Calculated properties

When chalcopyrite AgInSe2 is calculated with HSE06+D3, the calculated min. direct gap is 1.00 eV. In the lab, AgInSe2 (I-42d) shows a band gap of 1.2 eV. We ran revPBE+D3 on RbSb in P212121 and found that its calculated min. direct gap is 0.68 eV. As measured, it has a band gap of 0.88 eV. When BaAl4Se7 in #7 is calculated with r2SCANh, the calculated min. direct gap is 3.55 eV. When Tl4PbTe3 in #140 is calculated with PBE, the calculated min. direct gap is 0.14 eV. As measured, it has a band gap of 0.19 eV (tetragonal, single crystal, ellipsometry / UV-vis diffuse reflectance).